First-principles data

DFT-PBEsol run on GeTiO₄ (space group Pmc2₁, no. 26) finished: calculated band gap = 2.75 eV
DFT-PBEsol run on ScCo2Pb (space group Fm-3m) finished: calculated band gap = 0.00 eV
OFR2 run on Cd4TeSe3 (space group P-43m) finished: volume = 29.6 Å³/atom
revTPSS run on MgSe (space group R3m), +2% uniaxial strain along [1-100] finished: volume = 26.7 Å³/atom
DFT-HSE06 run on C15 Cr₂Ti, uniaxial strain ε = +1% along [111] finished: volume = 13.0 Å³/atom [experiment: unstrained Cr2Ti (P63/mmc): volume 14.05 Å³/atom (diffraction)]
DFT-r2SCAN run on ZrRh2Li (space group P4/mmm) finished: volume = 15.0 Å³/atom
DFT-PBEsol run on HgAs₂O₆ (space group P3̄1m, no. 162) finished: volume = 11.6 Å³/atom [experiment: volume 11.28 Å³/atom (293 K, diffraction)]
DFT-PBEsol run on In₅PdCa (space group P4/mmm, no. 123) (remark: without LO-TO splitting) finished: highest zone-center phonon = 197 cm-1
PBEsol+SOC run on YBrCl₂ (space group P1, no. 1) finished: calculated band gap = 3.93 eV
MACE-MPA-0 (machine-learned potential) run on rock-salt CdS, +1% isotropic strain within the (111) plane finished: energy relative to the unstrained cell = 1.470 meV/atom, mean in-plane stress, positive in tension = 1.117 GPa
DFT (LDA) run on NaLaSn2O6 (space group R3) (remark: doubtful: it includes the strain energy of another functional's geometry) finished: formation energy = -2.44 eV/atom
DFT-PBEsol run on MoP₂ (space group Cmc2₁, no. 36), +6.75% shear, axes [001] and [010] (remark: doubtful) finished: electron-phonon coupling constant λ = 0.181, electrons' mean free path at 300 K = 15.20 nm
r2SCAN+SOC run on AlLaCa₂N (space group P4/mmm, no. 123) finished: volume = 24.5 Å³/atom
DFT-HSE06 run on AuCu2Zn (space group I4/mmm) finished: calculated band gap = 0.00 eV
DFT-PBEsol run on Pd₃Zr (space group Pm3̄m, no. 221) finished: lowest optical phonon at the zone centre (negative if imaginary) = 143.3 cm⁻¹
OFR2 run on CrB-type NbB (space group Cmcm), +0.8% biaxial strain in the (001) plane finished: volume = 11.4 Å³/atom [experiment: unstrained NbB (Cmcm): volume 11.39 Å³/atom (diffraction)]
B1WC run on GaAl2N3 (space group P-3m1), +2% uniaxial strain along [11-20] finished: calculated band gap = 3.87 eV [experiment: GaAl2N3 (alloy, P63mc): band gap 4.87 eV (film, optical transmittance and reflectance)]
DFT-r2SCAN run on ZnMgO₂ (space group P3m1, no. 156), uniaxial strain ε = +4.5% along [0001] finished: mean transverse strain = -1.306 %
RS-DDH run on NiSr₂BaO₄ (space group C2/c, no. 15) finished: calculated band gap = 3.37 eV
GW (G0W0 from HSE06) run on PbMgF₆ (space group R3̄, no. 148) finished: calculated smallest direct gap = 5.423 eV
DFT-r2SCAN run on MgCdPd3Si (space group R3m), +0.8% uniaxial strain along [1-100] finished: volume = 16.2 Å³/atom
HSEsol run on YCu2Si2 (space group I4/mmm) finished: calculated band gap = 0.00 eV
DFT-PBEsol run on GaInTiY (space group F4̄3m, no. 216) (remark: not the ground state) finished: volume = 20.4 Å³/atom
BEEF-vdW run on MgRbAsBr₅Cl (space group P1, no. 1) finished: calculated band gap = 3.08 eV